First-principles data

r²SCAN gives the (10-11) surface of TbReCo in P3m1 a surface energy of 1.9 J/m2. r2SCAN+rVV10 gives a (001)-oriented I₂PSbZn₄ surface in I4̄2m a surface energy of 0.4 J/m2. r2SCAN+rVV10 predicts that the (201) surface of Zr6PbTe in Pm-3 has a surface energy of 1.6 J/m2. r2SCAN, harmonic predicts that C54 titanium disilicide has a lowest optical phonon at Γ (negative if imaginary) by r2SCAN of 197 cm⁻¹, a highest phonon at Γ without the LO shift by r2SCAN of 442 cm⁻¹, a lowest phonon among the waves that double the cell (negative if imaginary) by r2SCAN of 125 cm⁻¹, a most imaginary phonon (negative, or 0 if there is none) by r2SCAN of 0 cm⁻¹, a top of the phonon spectrum by r2SCAN of 442 cm⁻¹ and a mean phonon frequency by r2SCAN of 281 cm⁻¹. r2SCAN+rVV10 gives Mn3Al2Si4 in I4/mmm (remark: the magnetic order is undecided) a largest atomic moment of 1.13 μB, a magnetisation of 0.11 T, a size of the spin polarisation at Fermi level of 90 % and a lead of parallel spins over the best other order of -1 meV per magnetic atom. r2SCAN+rVV10 predicts that Bi₅Ga₄O₁₁ in Pmc2₁ has a magnetic moment of 0.0 μB/atom. In experiments on MgAl2S4 (Pnma), the band gap is 4.14 eV (single crystal, 300 K, optical energy gap). DD-r2SCANH predicts that magnesium thioaluminate in I4̄ has a theoretical band gap of 5.3 eV. Boltzmann equation in PET-OMat, on a structure that the potential relaxed and DFT didn't gives Li2HfTiRhIrGeSi in R3m (temperature: 300) a mean lattice thermal conductivity at 300 K by the Boltzmann equation in a learned potential of 8.47 W/(m K), a lattice thermal conductivity in its best direction at 300 K by the Boltzmann equation in a learned potential of 9.30 W/(m K), a lattice thermal conductivity in its worst direction at 300 K by the Boltzmann equation in a learned potential of 6.81 W/(m K), a ratio of the best direction's lattice thermal conductivity to the worst's at 300 K by the Boltzmann equation in a learned potential of 1.36, a mean lattice thermal conductivity with one isotope of each element at 300 K by the Boltzmann equation in a learned potential of 8.58 W/(m K) and a mean width of the phonons, as a share of their frequency, at 300 K by the Boltzmann equation in a learned potential of 0.81 %. r²SCAN predicts that a (131)-oriented Al₂As₁₀Au₃GaLi₁₀Zn₄ surface in C2 has a surface energy of 0.5 J/m2. rev-vdW-DF2 gives Ge2Te3 in P-31m a magnetic moment of 0.0 μB/atom. r²SCAN predicts that a (112)-oriented dicalcium plumbide surface in Pnma has a surface energy of 0.7 J/m2. r2SCAN+rVV10 predicts that the (11-20) surface of Cd2GaAsS2 in P3m1 has a surface energy of 0.6 J/m2. r2SCAN+rVV10 gives V2O5 in C2/m a shear modulus of 40 GPa and a Young's modulus of 102 GPa. r2SCAN+rVV10 gives the (11-20) surface of CsPbF3 in R3c a surface energy of 0.3 J/m2. HSE06 gives CsO₈Ta₃ in Cmcm a volume of 16 Å³/atom. r²SCAN predicts that a (010)-oriented LiN₄TiVZn surface in Pc has a surface energy of 1.6 J/m2.